Simulation summary

tetragonal Pd8 Sc2 Te1 in P4/mmm, Ta_Sc defect, 1 out of 6 by r2SCAN -> average DOS within approximately ±0.4 eV of the Fermi level 0.274 states/eV per atom
trigonal C6 Nb2 Si3 W1 in P3m1, neutral V_Si defect (site 1 of 3), 48-atom supercell by PBEsol -> average DOS within approximately ±0.4 eV of the Fermi level 0.314 states/eV per atom
Ti2NbGe6 in C222, (001) surface, 13.5 Å film by HSE06 -> calculated bandgap energy 0.00 eV
GeGa4Se7 in Pc, Cl substituting for Se (site 2 of 7), 1 in 28 by LDA (remark: doubtful: it includes the strain energy of another functional's geometry) -> substitution energy 0.63 eV
tetragonal Ag2 Ba2 F2 Se1 Te1 in P4mm, Bi_Se defect, 1 out of 4 by PBEsol (remark: doubtful) -> cell spin magnetic moment 0.327 Bohr magnetons, highest spin moment of any atom 0.063 Bohr magnetons
AlB2-type TiB2, Bi_Ti defect, 1 out of 8 by r2SCAN -> substitution energy 10.52 eV
1T-PdSe2 in P-3m1 by rVV10 -> heat of formation -0.26 eV atom⁻¹
ullmannite-type IrBiTe, (001) surface, 9.8 Å thick by PBEsol -> surface energy γ 0.97 J m-2
trigonal Ac1 Fe1 H6 Na1 in P3m1, neutral V_Na defect, 54-atom supercell by r2SCAN -> avg. 1NN radial relaxation around the defect (+ outward, − inward) 0.034 angstrom, greatest distance moved by any host atom 0.082 angstrom
orthorhombic Br2 O1 V1 in Immm, free-standing 2D crystal, layer number N = 1 by HSE06+D3(BJ) (remark: doubtful: this k-mesh is coarse for a metal) -> ionisation energy 7.19 eV
monoclinic Ga4 S3 Se1 in C2/m, In_Ga defect (site 4 of 4), 1 out of 24 by rVV10 -> substitution energy 0.36 eV
CdHg3ZnSe5 in Imm2, (010) surface, 8.5 Å film by r²SCAN+D4 -> ionisation energy 5.62 eV
monoclinic Au1 Ga1 La6 in C2/m, Ge_Ga defect, 1 out of 4 by r²SCAN+rVV10+SOC -> average DOS within approximately ±0.4 eV of the Fermi level 0.970 states/eV per atom
orthorhombic Ag2 Al8 Cu3 in Cmmm by HSE06 -> average DOS within approximately ±0.4 eV of the Fermi level 0.224 states/eV per atom
Hf2Pd9Sn in P4/mmm, neutral Pd-on-Hf antisite, 24-atom cell, from the pure elements by r²SCAN-L (remark: doubtful: it includes the strain energy of another functional's geometry) -> ΔE_f 3.18 eV
cubic Au7 Ni1 in Fm-3m, Ag_Au defect (next to 10 Au and 2 Ni), 1 out of 28 by r2SCAN -> a-axis lattice constant 8.115 angstrom, ⟨d⟩ from the doped site to its 12 NNs 2.867 angstrom, change in average atomic volume -0.066 %
monoclinic Au1 Nb1 S3 in P21/m, Ru_Nb defect, 1 out of 6 by HSE06+D3(BJ) -> calculated HOMO-LUMO energy gap ΔE_HL 0.000 eV
Ba5Ta4O15 in P-3m1, Sc substituting for Ba (site 1 of 3), 1 in 5 by r²SCAN-L -> calculated largest spacing between adjacent energy levels near the Fermi level 3.391 eV, calculated HOMO-LUMO energy gap ΔE_HL 0.000 eV; vs observed: undoped Ba5Ta4O15 (P-3m1): band gap = 3.98 eV (powder, UV-vis diffuse reflectance)
rhombohedral Ag1 In1 Se1 Te1 in R3m, (11-20) surface, 8.9 Å thick by BEEF-vdW -> electron affinity (EA) 4.96 eV
tetragonal Pd1 Te4 Y5 in I4/m, (100) surface, 9.5 Å thick by HSE06 -> electron work function 2.89 eV
monoclinic Cd5 Mg1 Te6 in P2, Bi_Cd defect (site 3 of 3), 1 out of 10 by DD-RSH-CAM -> calculated largest spacing between adjacent energy levels near the Fermi level 1.101 eV, highest spin moment of any atom 0.045 Bohr magnetons
trigonal Ag3 C6 Cd1 K1 N6 in P312, neutral V_N defect, relative to the pure elements, supercell of 34 atoms by SevenNet-l3i5 (machine-learned potential) -> ΔE_f 5.06 eV
monoclinic In2 P1 Sb1 in P21/m by HSE06 -> calculated bandgap energy 0.00 eV
trigonal Ca2 Mg1 S3 in P-3m1, (10-10) surface, 10.1 Å thick by r²SCAN+rVV10 -> ionisation energy 5.27 eV